DFT results

Formula & Symmetry & Case & Method & Remark & Result & experimental value \\
\hline
GaFe₆DyGe₅ & P-6m2 & - & r2SCAN meta-GGA & 4f moments left out & magnetic moment per atom 0.00 μB/atom & - \\
intermetallic PdGa$_{2}$ & Fm$\bar{3}$m & - & r2SCAN meta-GGA & - & crystal density 7.87 g/cm^3; E$_{compound}$ − E$_{competing}$ phases 20 meV atom⁻¹; E$_{coh}$ per atom 3.69 eV/atom; DOS at the Fermi level 0.35 per eV per atom & - \\
lithium silver fluoride Li$_{2}$AgF$_{6}$ & P4$_{2}$/mnm & (211)-oriented surface & r2SCAN meta-GGA & - & surface formation energy 0.39 J m-2 & - \\
titanium germanide TiGe & Pnma & - & r2SCAN+DMFT at 600 K with a fixed double counting, paramagnetic & - & DMFT spectral gap in the paramagnetic state 0.0 eV; m*/m$_{DFT}$ from DMFT 1.17; Sommerfeld coefficient γ per formula unit from DMFT 1.1 mJ/(mol K²); largest equal-time local moment ⟨m_z²⟩^(1/2) from dynamical mean-field theory (DMFT) 1.61 Bohr magnetons; maximum persistent local magnetic moment along one axis in the paramagnetic state (DMFT) 0.06 Bohr magnetons & - \\
bismuth indium sulfide BiInS$_{3}$ & P2$_{1}$/m & - & r2SCAN+rVV10 & - & magnetic moment per atom 0.00 μB/atom & - \\
calcium zinc phosphide CaZn$_{2}$P$_{2}$ & P$\bar{3}$m1 & - & diffusion Monte Carlo on cohesion (with LDA's fixed nodes, against r2SCAN) & - & diffusion Monte Carlo correction to the cohesive energy -0.29 eV/atom & - \\
intermetallic MoRu$_{3}$ & P$\bar{6}$m2 & - & PBEsol+DMFT at 600 K with a fixed double counting & - & magnetic-ion PDOS normalized to the total DOS at the poorer DMFT gap edge (0 when the gap is absent or determined by a wide band) 0.00 % & - \\
lanthanum platinum silicide LaPt$_{2}$Si$_{2}$ & I4/mmm & - & r2SCAN meta-GGA & - & crystal density 10.59 g/cm^3; E$_{coh}$ per atom 6.01 eV/atom; DOS at the Fermi level 0.547 per eV per atom & - \\
zinc titanium nitride ZnTi$_{5}$N$_{6}$ & C2/m & - & r2SCAN meta-GGA & - & ΔH$_{f}$ -1.61 eV/atom & - \\
calcium platinum germanide Ca$_{2}$Pt$_{2}$Ge & C2/c & - & r2SCAN meta-GGA & - & volume per atom 21.0 Å3/atom & - \\
samarium platinum germanide Sm$_{2}$Pt$_{3}$Ge$_{5}$ & Ibam & - & r2SCAN meta-GGA & - & crystal density 10.98 g/cm^3; E$_{compound}$ − E$_{competing}$ phases 20 meV atom⁻¹; DOS at the Fermi level 0.25 per eV per atom & - \\
manganese cobalt germanide Mn$_{2}$CoGe & Imm2 & - & r2SCAN meta-GGA & - & maximum local magnetic moment 3.50 Bohr magnetons; spontaneous magnetization 0.00 T; magnitude of the spin polarisation P at the Fermi energy 0.00 %; energy of the lowest non-ferromagnetic order relative to the ferromagnetic state -43 meV per magnetic atom & Mn2CoGe (F-43m): saturation moment per atom 0.7475 μB (polycrystal, 5 K, SQUID) \\
Al$_{5}$Sb$_{3}$Te$_{3}$ & Pmm2 & - & HSE06 hybrid DFT & - & computed smallest valence-to-conduction band separation at the same k-point 1.59 eV & - \\
BaCaBiF7 & P21/c & - & r2SCAN+rVV10 & - & computed VBM–CBM gap 6.00 eV & - \\
zirconium gallium antimonide Zr$_{5}$GaSb$_{3}$ & P6$_{3}$/mcm & - & r2SCAN meta-GGA & - & ΔH$_{f}$ -0.87 eV/atom & - \\
intermetallic Ti$_{3}$MoRh & Cmcm & (100)-oriented surface & r2SCAN meta-GGA & - & surface formation energy 2.26 J m-2 & - \\
intermetallic Mn$_{5}$Os$_{3}$ & Cmmm & - & r2SCAN meta-GGA & - & maximum local magnetic moment 3.42 Bohr magnetons; spontaneous magnetization 0.35 T; magnitude of the spin polarisation P at the Fermi energy 19 %; energy of the lowest non-ferromagnetic order relative to the ferromagnetic state -197 meV per magnetic atom & - \\
scandium titanium oxide Sc$_{2}$Ti$_{2}$O$_{7}$ & Fd$\bar{3}$m & - & HSE06 hybrid DFT & - & computed VBM–CBM gap 3.97 eV & - \\
Fe$_{6}$Si$_{2}$B & P$\bar{6}$2m & (21$\bar{3}$1)-oriented surface & r2SCAN meta-GGA & - & surface formation energy 2.37 J m-2 & - \\
samarium rhodium germanide Sm$_{2}$RhGe$_{2}$ & C2/m & - & r2SCAN meta-GGA & - & ΔH$_{f}$ -1.00 eV/atom & - \\
cubic Rb$_{2}$KInF$_{6}$ & - & - & r2SCAN meta-GGA & - & bulk modulus B$_{0}$ 38 GPa & - \\
cesium lithium vanadium oxide Cs$_{2}$LiVO$_{4}$ & Cmc2$_{1}$ & - & r2SCAN+rVV10 & - & shear modulus μ 12 GPa; Young's modulus E 34 GPa & - \\
magnesium cobalt manganese oxide MgCo$_{2}$Mn$_{2}$O$_{8}$ & Imm2 & - & r2SCAN+U & - & crystal density 4.77 g/cm^3; E$_{compound}$ − E$_{competing}$ phases 31 meV atom⁻¹ & - \\
intermetallic FeAl$_{6}$ & Cmcm & - & r2SCAN meta-GGA & - & crystal density 3.52 g/cm^3; E$_{compound}$ − E$_{competing}$ phases 6 meV atom⁻¹; E$_{coh}$ per atom 3.87 eV/atom; DOS at the Fermi level 0.332 per eV per atom & density 3.45 g/cm³ (orthorhombic) \\